We ran MS-B86bl on Nb₆IrAl [Pm3̄, #200] and found that its formation energy per atom is -0.4 eV/atom.
We ran SG4 on Ba₃SrGe₂S₈ [Pm, #6] and found that its V/N is 26 Å³/atom.
We ran BLYP on LaAu₃B [Pm3̄m, #221] and found that its theoretical bandgap is 0.0 eV.
We ran HISS on BaSr₃O₄ [Pm3̄m, #221] ((001) in-plane biaxial strain of +1%) (remark: without LO-TO splitting) and found that its ω_max(Γ) is 325 1/cm.
We ran HSE06 on Cd₃In₂GaP₃Se₃ [Cm, #8] and found that its unit-cell parameter a is 7.208 Å, its lattice parameter b is 12.49 Å, its c lattice constant is 7.367 Å, its calculated density is 5.119 g/cm3, its average nearest-neighbor distance ⟨d_NN⟩ is 2.509 Å and its ∠(a, c) of the conventional cell is 109.0 deg.
When Ba₃Y [Cmmm, #65] is calculated with MS1, the electronic DOS in a window of about ±0.2 eV centered on the Fermi energy is 1.272 states/eV per atom and the mean Fermi velocity ⟨v_F⟩ is 2.400 10⁵ m/s.
We ran TM on Mn₂SnSe₄ [Cmmm, #65] (remark: doubtful: it includes the strain energy of another functional's geometry) and found that its formation energy per atom is -0.5 eV/atom.
When B2 CaO is calculated with LDA, the energy relative to the rock-salt phase is 445.3 meV/atom.
We ran PBEsol on wurtzite GaAs [P6₃mc, #186] and found that its V/N is 23 Å³/atom. Experiment gives GaAs (F-43m) a volume of 22.59 Å³/atom (diffraction).
We ran rev-vdW-DF2 on Fe₅Pt [Cmmm, #65] (remark: doubtful: it includes the strain energy of another functional's geometry) and found that its formation energy per atom is 0.0 eV/atom.
We ran PBEsol on ScZrRuFe [F4̄3m, #216] ((001) in-plane biaxial strain of -2.25%) and found that its V/N is 15 Å³/atom.
When ZnBi2TiO6 [R3] is calculated with SevenNet-0 (machine-learned potential), the formation energy per atom is -1.8 eV/atom.
We ran PBEsol on AuAlO2 [Pna21] and found that its V/N is 14 Å³/atom.
When ScCu₂Sn₃ [P6/mmm, #191] is calculated with PBEsol, the lowest zone-centre optic mode frequency (negative when imaginary) is -80.25 1/cm.
When BaAlP2O8 [P-3m1] is calculated with MACE-MPA-0 (machine-learned potential), the V/N is 14 Å³/atom.
We ran PET-OMat-S (machine-learned potential) on RuAu [P4/nmm, #129] and found that its V/N is 16 Å³/atom.
When TaWMo₂ [Cmmm, #65] is calculated with optB86b-vdW (remark: doubtful: it includes the strain energy of another functional's geometry), the formation energy per atom is -0.1 eV/atom.
We ran HISS on SrSc₂HfO₆ [R3, #146] and found that its lowest zone-centre optic mode frequency (negative when imaginary) is 119.7 1/cm.
We ran EAM (force field) on Ti4NiPd [Cmmm] and found that its isotropic shear modulus μ (Hill approximation) is 27.63 GPa, its Hill Young's modulus E_H is 77.25 GPa, its Voigt-Reuss-Hill Poisson ratio ν_VRH is 0.398, its longitudinal wave speed c_L in a polycrystal is 5.210 km/s, its polycrystalline shear wave velocity is 2.143 km/s and its elastic-constant Debye temperature T_D is 284.2 K.
When Ga2AlNP2 [Imm2] (-3% biaxial strain in the (001) plane, other dimensions held) is calculated with PBEsol, the total energy per atom referenced to zero strain is 26.51 meV/atom and the avg. in-plane stress (+ = tension) is -8.740 GPa.
When Ag2GeSn [P4/mmm] is calculated with MACE-MPA-0 (machine-learned potential) (remark: without LO-TO splitting), the ω_max(Γ) is 112 1/cm.
When MgAu₂ZnIn [P3m1, #156] is calculated with optB88-vdW, the electronic DOS in a window of about ±0.2 eV centered on the Fermi energy is 0.258 states/eV per atom.
We ran PBEsol on BaSr₃CaO₅ [Cm, #8] (remark: doubtful) and found that its harmonic average of the effective mass of holes over crystal directions is 1.682 m₀.
We ran r²SCAN on gamma-Mg₂SiO₄ ((110) in-plane biaxial strain of +3%) (remark: without LO-TO splitting) and found that its ω_max(Γ) is 803 1/cm. In experiments on unstrained Mg2SiO4 (spinel, Fd-3m), the highest zone-centre phonon is 837 cm⁻¹ (powder, micro-Raman).
We ran PBEsol on Co₇Ge [Fm3̄m, #225] and found that its lowest zone-centre optic mode frequency (negative when imaginary) is 105.3 1/cm.
We ran PBEsol on Sr₂SeF₂ [I4/mmm, #139] and found that its formation energy per atom is -3.2 eV/atom.
When F [P6₃/m, #176] is calculated with HSE06+D3 (remark: doubtful: two programs disagree under rVV10), the theoretical bandgap is 6.7 eV.
When RbMgTlF₄ [I4mm, #107] is calculated with mBEEF, the formation energy per atom is -3.0 eV/atom.
We ran SCAN+rVV10 on Dy₂CuAu [Fm3̄m, #225] and found that its electronic DOS in a window of about ±0.2 eV centered on the Fermi energy is 4.105 states/eV per atom, its mean Fermi velocity ⟨v_F⟩ is 0.899 10⁵ m/s, its spin polarization near the Fermi level is -88.20 % and its largest single-site spin moment (m_max) is 4.698 Bohr magnetons.
When MgGa₂SiN₄ [I4̄2m, #121] ((001) in-plane biaxial strain of +3%) is calculated with r²SCAN, the theoretical direct gap E_g,dir is 3.190 eV.
When BaCu₂Si [Pmmn, #59] (cell parameters taken from BaNi₂Si) is calculated with r²SCAN, the average nearest-neighbor distance ⟨d_NN⟩ is 2.575 Å and the mean bond length between the Cu site and its 6 nearest neighbours is 2.415 Å.
We ran r²SCAN on WTi₂Pt [P4/mmm, #123] and found that its electronic DOS in a window of about ±0.2 eV centered on the Fermi energy is 0.570 states/eV per atom and its mean Fermi velocity ⟨v_F⟩ is 4.208 10⁵ m/s.